| formula | space group | system | functional | average volume per atom [Å3/atom] | expt. |
|---|---|---|---|---|---|
| 1T-zirconium(IV) sulfide | - | - | r²SCAN+rVV10 | 22.9 | - |
| Li5(B2H7)2(BH4)3 | Cmmm | - | DFT-r2SCAN | 9.0 | - |
| YFe2SiC | Cmcm | - | DFT-PBEsol | 12.7 | - |
| AlTiSe3 | Cmc21 | - | r²SCAN+rVV10 | 21.9 | - |
| LiBaB8 | P4mm | - | DFT-r2SCAN | 10.3 | - |
| Cu2AtI | I-42d, No. 122 | - | DFT-r2SCAN | 28.8 | - |
| MgZnBeO3 | P1 | - | DFT-r2SCAN | 9.4 | - |
| TiSrO | P4/nmm, No. 129 | - | DFT-r2SCAN | 18.2 | - |
| Ge3TaSb23Se43 | R3 | - | r²SCAN+rVV10 | 34.7 | - |
| Sn2GaCoSb3 | P-1, No. 2 | - | r²SCAN+rVV10 | 27.4 | - |
| WCu3 | P1 | - | DFT-r2SCAN | 12.7 | - |
| Cd4MnFe4Al6S20 | I-42m | - | DFT-r2SCAN | 22.1 | - |
| SnIrCo2 | P-3, No. 147 | - | DFT-r2SCAN | 15.3 | - |
| TiAl2InO6 | Pbcn, No. 60 | - | r²SCAN+U | 10.4 | - |
| Fe3H2 | P-31c, No. 163 | - | DFT-r2SCAN | 7.9 | - |
| LaSn2 | Cmmm | no spin | DFT-r2SCAN | 29.7 | - |
| Mn2Au2Te | P21/m | - | r²SCAN+rVV10 | 19.5 | - |
| LiMnAs | P4/nmm | - | DFT-r2SCAN | 17.4 | volume = 18.72 Å³/atom (diffraction) |
| CrAl3O6 | R3, No. 146 | - | r²SCAN+U | 8.8 | - |
| ScGaHfO5 | C2/m | - | DFT-r2SCAN | 14.0 | - |
| VMoCoAgZnSi | P-1 | - | DFT-r2SCAN | 13.4 | - |
| PdCaO2 | Cmcm, No. 63 | - | DFT-r2SCAN | 14.3 | - |
| NbGaCoS4 | Pm, No. 6 | - | r²SCAN+rVV10 | 19.1 | - |
| FeNiHTeO6 | P2_1, No. 4 | - | r²SCAN+U | 10.0 | - |
| CdAl2SnAs4 | I-42m | - | r²SCAN+rVV10 | 25.1 | - |
| PtY2O5 | C2/m, No. 12 | - | DFT-r2SCAN | 13.6 | - |
| chlormanganokalite (potassium hexachloromanganate(II)) | - | - | r²SCAN+U+rVV10 | 27.3 | - |
| Zr6Si | Pbcm, No. 57 | - | DFT-r2SCAN | 21.9 | - |
| MgSrPF | Cmcm, No. 63 | - | DFT-r2SCAN | 22.9 | - |
| Pt4Ge | Cmmm, No. 65 | - | DFT-r2SCAN | 16.1 | - |
| Cu15O20As2 | P-1, No. 2 | - | HSEsol | 10.5 | - |
| Bi2AgSbO6 | P2_1/c, No. 14 | - | r²SCAN+rVV10 | 13.9 | - |